According to r²SCAN, tetragonal beryllium boride Be4B (No. 129) has an E_form of -0.02 eV atom⁻¹. Measurements on it find a formation enthalpy of -18.8 kcal/mol (298 K).
According to r²SCAN, monoclinic Li2SnTeO6 (No. 5) has an E_form of -1.73 eV atom⁻¹.
According to r²SCAN, CaPdH2 (P4/mmm) has an E_form of -0.61 eV atom⁻¹.
According to GGA-PBE, Pt2Hg (Fd-3m) has an E_form of 0.13 eV atom⁻¹.
According to r2SCAN+rVV10, orthorhombic gallium titanium vanadium oxide GaTi4VO12 (No. 35) has an E_form of -3.00 eV atom⁻¹.
At the r²SCAN level, trigonal cesium lithium cobalt hydride Cs2LiCoH6 (No. 164) shows an E_form of -0.37 eV atom⁻¹.
At the r²SCAN level, tetragonal copper gallium chloride CuGaCl4 (No. 112) shows an E_form of -1.10 eV atom⁻¹.
At the r²SCAN level, ScCu4Al8H (I4/mmm) (no spin) shows an E_form of -0.23 eV atom⁻¹.
According to r2SCAN+rVV10, tetragonal lithium titanium sulfide Li4TiS4 (No. 82) (non-spin-polarized) has an E_form of -1.45 eV atom⁻¹.
According to r²SCAN, cubic NaAu4Pb intermetallic (No. 216) has an E_form of -0.18 eV atom⁻¹.
At the GGA-PBE level, orthorhombic barium strontium germanide BaSrGe2 (No. 59) shows an E_form of -0.62 eV atom⁻¹.
At the r²SCAN level, orthorhombic lanthanum iridium antimonide LaIrSb (No. 62) shows an E_form of -0.99 eV atom⁻¹.
At the r²SCAN level, TmNi2Ge2 (I4/mmm) shows an E_form of -0.70 eV atom⁻¹.
At the r2SCAN+rVV10 level, Sc2CBr2 (P3m1) shows an E_form of -1.45 eV atom⁻¹.
At the r2SCAN+rVV10 level, trigonal CeThN3H (No. 156) shows an E_form of -1.40 eV atom⁻¹.
According to r2SCAN+rVV10, orthorhombic copper gold iodide CuAuI2 (No. 67) has an E_form of -0.09 eV atom⁻¹.
According to GGA-PBE, rhombohedral NbRh4 intermetallic (No. 166) has an E_form of -0.07 eV atom⁻¹.
According to r2SCAN+D4, tetragonal YSiTe (No. 129) has an E_form of -0.91 eV atom⁻¹.
At the rev-vdW-DF2 level, rhombohedral MgSeO3 (No. 148) shows an E_form of -1.73 eV atom⁻¹. As measured, MgSeO3 (phase not stated) has a formation enthalpy of -899.75 kJ/mol (298 K).
According to r2SCAN+rVV10, tetragonal strontium bromide SrBr2 (No. 85) has an E_form of -2.42 eV atom⁻¹. In experiments on it, the formation enthalpy is -717.6 kJ/mol (298 K).
At the r2SCAN+rVV10 level, alpha-NbO(PO4) shows an E_form of -2.73 eV atom⁻¹.
At the r2SCAN+rVV10 level, defect chalcopyrite HgGa2S4 shows an E_form of -0.68 eV atom⁻¹.
According to r2SCAN+U, Mn2FeTaO6 (R3) has an E_form of -2.37 eV atom⁻¹.
At the r2SCAN+rVV10 level, orthorhombic TlCdAsS3 (No. 31) shows an E_form of -0.44 eV atom⁻¹.
At the r2SCAN+rVV10 level, tetragonal K2Ti2As2H (No. 139) shows an E_form of -0.75 eV atom⁻¹.
At the r²SCAN level, AlB2-type ThAl2 shows an E_form of -0.50 eV atom⁻¹. When it is measured, the formation enthalpy is -140 kJ/mol (298 K, direct synthesis calorimetry).
According to GGA-PBEsol, hexagonal terbium nickel nitride Tb2NiN (No. 194) has an E_form of -0.83 eV atom⁻¹.
According to r2SCAN+rVV10, Zn2SiSe4 (I-4) has an E_form of -0.68 eV atom⁻¹.
At the HSE06+D3 level, scheelite-type PbWO4 (I41/a) shows an E_form of -1.87 eV atom⁻¹. When it is measured, the formation enthalpy is -1121 kJ/mol, or -1.937 eV/atom (298 K, Kubaschewski's thermochemical tables).
At the r²SCAN level, Sm2Cu3Sn6 (I4mm) shows an E_form of -0.38 eV atom⁻¹.
According to r²SCAN, tetragonal VO(AsO4) (No. 85) has an E_form of -1.86 eV atom⁻¹.
According to r²SCAN, tetragonal copper zinc sulfide CuZnS2 (No. 122) has an E_form of -0.57 eV atom⁻¹.